Calculated properties

## SnBiSbS₄ (R3m), in the SnBiSbSe₄ lattice
r²SCAN+rVV10 results
mean nearest-neighbour distance: 2.651 Å
mean distance between the sulfur site and the 6 closest atoms: 3.117 Å

## cubic perovskite BaNbO3 (Pm-3m), +4.5% shear strain between [110] and [001]
SCAN results
DOS within ~0.2 eV of EF: 0.262 states/eV per atom
E(ε) − E(0): 7.087 meV per atom
shear stress: 3.631 GPa

## AlB₅N₆ (Amm2)
LDA results
E_f: -1.31 eV atom⁻¹

## Ca2IrO4 (Cmce)
HSEsol results
computed bandgap energy: 0.00 eV

## Ga4Al2PAs5 (Cm), -1.5% biaxial strain in the (100) plane
r2SCAN results
effective mass of electrons: 0.17 m₀

## ordered Hf₀.₇₅Zr₀.₂₅N (C2/c)
LAK results
DOS within ~0.4 eV of EF: 0.271 states/eV per atom

## LiCr₂InF₈ (I422), (001) plane strained biaxially by +1.2%
PBE results
cell length a: 5.358 Å
lattice constant c: 10.37 Å
calculated density: 4.215 g/cc
mean nearest-neighbour distance: 2.038 Å
shortest In–neighbor distance in the first coordination shell: 2.245 Å
largest In–ligand distance in the first coordination shell: 2.245 Å

## calcium titanium oxide (Pm3̄m), in the SrTiO₃ lattice
GW (G0W0@PBE) results
computed minimum direct energy gap: 3.654 eV
experiment: unstrained CaTiO3 (orthorhombic perovskite, Pnma): smallest direct gap = 3.5 eV (Gamma-Gamma, approximate)

## PbGeSiN4 (Pm)
MACE-MPA-0 (machine-learned potential) results
bulk modulus: 94 GPa

## HfZr₂VSe₈ (R3m), at 4 GPa
PBEsol results
cell length a: 4.838 Å
lattice constant c: 34.81 Å
calculated density: 7.368 g/cc
mean nearest-neighbour distance: 2.606 Å
mean distance between the vanadium site and the 8 closest atoms: 2.725 Å

## Nb4TiCN4 (R3m)
LDA results
DOS within ~0.2 eV of EF: 0.444 states/eV per atom

## Ag₅PBr₂ (R3̄m)
PBEsol results
calculated density: 7.021 g/cc
mean nearest-neighbour distance: 2.634 Å
cell length a: 4.284 Å
lattice constant c: 32.60 Å
mean distance between the phosphorus site and the 8 closest atoms: 2.531 Å

## Pb5SeTe4 (R-3m), -4.5% uniaxial strain along [11-20]
LAK results
effective mass of electrons: 0.15 m₀

## Ce₂ZrO₆ (P3̄m1), (0001) plane strained biaxially by +1.6%
PBE results
remark: without LO-TO splitting
highest optical phonon frequency at Γ: 553 cm^-1

## calcite-type ScBO3 (R-3c)
PBEsol results
cell volume per atom: 10.0 Å³/atom
experiment: volume = 9.93 Å³/atom (diffraction)

## HfMoCSi (R3m)
r2SCAN results
cell volume per atom: 14.2 Å³/atom

## Ta₄MoS₁₀, sheet, biaxial strain ε∥ = +1.6%
PBE results
E_vac − EF: 5.93 eV

## WVS₂Te₂ (P6̄m2)
PBE+D3(BJ) results
DOS within ~0.2 eV of EF: 0.390 states/eV per atom
spin polarization ratio near the Fermi energy: -34.57 %
maximum atom-resolved spin moment: 0.672 μB

## Co3Ni2Si10 (I4/mmm), -0.8% biaxial strain in the (110) plane
PBE results
cell volume per atom: 12.9 Å³/atom

## GaAlN2 (Pna21)
PW91 results
remark: doubtful: it includes the strain energy of another functional's geometry
E_f: -1.11 eV atom⁻¹

## HgSiO₃ (C2/m), at 6 GPa
PBEsol results
computed minimum direct energy gap: 0.583 eV

## Sr₂OCl₂ (Cmmm)
HSE06@PBE results
computed minimum direct energy gap: 5.445 eV

## wurtzite Si₀.₅Ge₀.₅
WC results
computed minimum direct energy gap: 0.328 eV

## gallium(III) phosphide
r2SCAN results
remark: doubtful: it includes the strain energy of another functional's geometry
E_f: -0.49 eV atom⁻¹
experiment: formation enthalpy = -102.5 kJ/mol (zincblende, 300 K)

## CuCoPtNi (Pmmm), (100) plane strained biaxially by -0.75%
PBE results
N(EF): 1.274 states/eV per atom
average Fermi velocity: 2.688 10⁵ m/s
spin polarization ratio near the Fermi energy: -60.48 %
maximum atom-resolved spin moment: 1.719 μB

## Ge2SSe3 (P3m1)
PBE+D3(BJ) results
E_f: -0.19 eV atom⁻¹

## Ca₂LaFeO₆ (R3̄)
PBE results
cell volume per atom: 13.5 Å³/atom

## alpha-alane (aluminium hydride), at 1.5 GPa
PBE results
cell length a: 4.378 Å
lattice constant c: 11.76 Å
calculated density: 1.531 g/cc
mean nearest-neighbour distance: 1.716 Å
shortest Al–neighbor distance in the first coordination shell: 1.716 Å
largest Al–ligand distance in the first coordination shell: 1.716 Å
experiment: AlH3 (R-3c) at ambient pressure: a = 4.449, c = 11.804 Å (powder), density = 1.48 g/cm³

## ilmenite-type MnNiO₃ (R3̄)
PBE results
elastic tensor component C44: 95.97 GPa
maximum atom-resolved spin moment: 2.251 μB
Poisson's ratio (Voigt–Reuss–Hill average): 0.280
longitudinal sound velocity vl (polycrystalline): 7.540 km/s
polycrystalline transverse sound velocity: 4.166 km/s
ΘD (elastic): 653.7 K
experiment: ordered moment = 2.2 μB (for Mn, neutron diffraction)

## ordered Zr₀.₅Ti₀.₅O₂ (P2₁)
TPSS results
remark: doubtful
effective mass of electrons: 2.11 m₀

## ordered Hf₀.₂₅Ti₀.₂₅Zr₀.₅S₂ (C222), (100) plane strained biaxially by +1.5%
GFN1-xTB (tight binding) results
remark: doubtful
hole conductivity effective mass (directional harmonic mean): 0.735 m₀

## CdHgBe₃Se₅ (Imm2), uniaxial strain ∥ [100]: -1.2%
vdW-DF2 results
remark: doubtful: it includes the strain energy of another functional's geometry
E(ε) − E(0): -11.29 meV per atom